Calculated properties

- PbSi$_{5}$C$_{3}$Ge$_{3}$ [#156], +0.75% uniaxial deformation along [1-100]: GFN1-xTB (tight binding) cell volume per atom 17.8 Å³ per atom
- HfZrTi$_{2}$S$_{8}$ (hafnium zirconium titanium sulfide) [#25]: r²SCAN (remark: doubtful: the average over energy may be far from the value at the Fermi level itself, and can even change the other way) D(E) averaged from about 0.4 eV below to about 0.4 eV above E$_{F}$ 0.115 states/eV per atom
- Ti$_{2}$CSn MAX phase: GGA-PBE D(E) averaged from about 0.2 eV below to about 0.2 eV above E$_{F}$ 0.453 states/eV per atom
- PdNiGeSi [#11], ε$_{biax}$ = +4.5% in the (001) plane: vdW-DF-cx D(E) averaged from about 0.2 eV below to about 0.2 eV above E$_{F}$ 0.333 states/eV per atom
- SnGe$_{2}$SiO$_{8}$ [#5]: GGA-PBEsol static ε$_{r}$ 5.8
- NaAuF$_{4}$ (sodium gold fluoride) [#140]: PBE+D3(BJ) theoretical energy band gap 2.05 eV
- HgInGaTe$_{4}$ (mercury indium gallium telluride) [#82]: GGA-PBE B$_{0}$ 22 GPa
- HgBr2 [P42/nmc], -2% biaxial strain in the (001) plane: DFT-LDA (remark: without LO-TO splitting) top zone-centre optical mode 177 1/cm
- beta-CoAl: PET-OMAD-S (machine-learned potential) G$_{H}$ 114.7 GPa, E$_{VRH}$ 283.7 GPa, C$_{11}$ 287.5 GPa, C$_{12}$ 126.3 GPa, C$_{44}$ 145.2 GPa, Hill-averaged Poisson ratio 0.237; vs measured: Young's modulus 294 GPa (B2)
- TiNbN$_{2}$ (titanium niobium nitride) [#12]: DFT-LDA B$_{0}$ 334 GPa
- 3R-WS2 [R3m], -2.25% biaxial strain in the (0001) plane: PBE+D3(BJ) lowest zone-center optical phonon frequency (negative if imaginary) 300.0 1/cm, one-third of the trace of the high-frequency dielectric tensor 11.57, mean long-wavelength refractive index 3.401, Δn (n$_{e}$ − n$_{o}$) -1.073; vs measured: WS2 (P63/mmc): size of the birefringence 1.31 (roughly, optically negative, for light of 1,550 nm, by spectroscopic ellipsometry, on exfoliated multilayer flakes); unstrained WS2 (3R, R3m): electronic permittivity 6.8 (along c, 77 K, derived from reflectance at 0.83 um, liquid-nitrogen temperature); unstrained WS2 (P63/mmc): refractive index 3.75 (at 1550 nm, in the basal plane, spectroscopic ellipsometry)
- K2PtC2 [P-3m1], +3.6% shear strain between [11-20] and [1-100]: GGA-PBE (remark: doubtful) m$_{e}$* 0.25 mₑ